Calculated properties

- Mg4SeTe3 in Pmn21, No. 31: DFT-PBEsol highest Gamma-point phonon wavenumber of the calculated cell 285.5 cm-1
- MgHg7SSe7 in P3m1, No. 156: DFT-PBEsol (remark: doubtful: two programs disagree under PBEsol) cell volume per atom 28.1 Å3/atom
- Pb2Zn3S3Se2 in R3m, No. 160: HISS+SOC cell volume per atom 26.1 Å3/atom
- YGe2TaO8 in I-4m2: DFT-PBEsol low-frequency dielectric constant 14.8
- CsO4Br in I41/amd, No. 141: PBEsol+D3(BJ) cell volume per atom 19.1 Å3/atom; vs experimental value: volume = 20.42 Å³/atom (diffraction)
- InSc3Ag2 in P4/mmm: LDA+SOC computed Eg 0.00 eV
- chalcopyrite CuGaTe2 in I-42d, +1.5% uniaxial strain along [110]: MACE-MPA-0+D3(BJ) (machine-learned potential) (remark: without LO-TO splitting) maximum zone-center phonon frequency (no LO-TO splitting) 203 cm-1
- RhPTe in P213: DSH computed direct band gap 1.530 eV
- Mg2BeHgZn2S6 in C2, No. 5: optPBE-vdW harmonic mean of the directional hole effective masses 0.585 m_0
- ScNbMoGa in P4mm, No. 99, -0.5% biaxial strain in the (110) plane: DFT-HSE06 (remark: without LO-TO splitting) maximum zone-center phonon frequency (no LO-TO splitting) 284 cm-1
- Ca2HgI4 in R-3m, No. 166: vdW-DF2 C33 12.88 GPa, C44 3.94 GPa, isotropic Poisson ratio (VRH) 0.265
- SrPdF6 in R-3, No. 148: DFT-PBEsol cell volume per atom 15.8 Å3/atom
- KAlSeTe in I212121, +2.4% uniaxial strain along [010]: PBEsol+D3(BJ) (remark: doubtful: it relaxed to a cell whose proportions differ from the given one's by over 8%) cell volume per atom 29.7 Å3/atom
- BaB2SiS6 in P1, No. 1: DFT-r2SCAN computed Eg 3.15 eV
- YAu2 in I4/mmm, No. 139: r²SCAN+rVV10 cell volume per atom 20.6 Å3/atom
- Sc2PBi in P63/mmc: WC density of states within about 0.2 eV of the Fermi energy 0.518 states/eV per atom